[rVV10] C14H10 in P21, monoclinic, at 6 gigapascals (remark: doubtful: the cell isn't fully relaxed): volume per atom = 7.6 Å3/atom; vs measured: C14H10 (P21) at ambient pressure: volume 10.09 Å³/atom (diffraction)
[PBEsol] Rb2NaSmCl6 in Fm-3m, cubic: volume per atom = 30.4 Å3/atom
[rev-vdW-DF2] Re3WTe2S2Se4 in Pm, monoclinic: volume per atom = 21.2 Å3/atom
[r2SCAN] Ag7Cu in C2/m, monoclinic: volume per atom = 16.6 Å3/atom
[r2SCAN] ZrTaCSn in P3m1, P3m1 order with 33% unlike pairs: volume per atom = 16.7 Å3/atom
[PBEsol] UH2O4 in Cmce, +1% biaxial strain in the (100) plane: volume per atom = 10.5 Å3/atom; vs measured: unstrained UH2O4 (Pbca): volume 12.59 Å³/atom (diffraction)
[r2SCAN] B5PBi2Sb2 in I-4m2, tetragonal: volume per atom = 17.6 Å3/atom
[HSE06] rocksalt YN in Fm-3m, cubic, +1.6% isotropic strain within the (110) plane: volume per atom = 14.9 Å3/atom; vs measured: unstrained YN (Fm-3m): volume 14.50 Å³/atom (diffraction)
[PET-OMAD-S (machine-learned potential)] Mg4Rh2PtAu in R-3m, rhombohedral, -0.5% isotropic strain within the (0001) plane: volume per atom = 15.1 Å3/atom
[r2SCAN+rVV10] benzene I (C6H6), +1.5% isotropic strain within the (010) plane: volume per atom = 9.4 Å3/atom; vs measured: unstrained C6H6 (Pbca): volume 10.30 Å³/atom (150 K, diffraction)
[r2SCAN] AuBiS in P1: volume per atom = 27.8 Å3/atom
[PBEsol] CaMgIn2Al in I-4m2, tetragonal: volume per atom = 24.5 Å3/atom
[PBEsol] WSn2 in Fddd: volume per atom = 20.5 Å3/atom
[HSE06] SiTe2 in I4/mcm, at 4.5 GPa: volume per atom = 23.8 Å3/atom
[SevenNet-l3i5 (machine-learned potential)] SnS2 in Fd-3m, cubic: volume per atom = 24.4 Å3/atom
[SevenNet-0 (machine-learned potential)] MoCr2Ge in Ama2, orthorhombic, at 9 gigapascals: volume per atom = 12.8 Å3/atom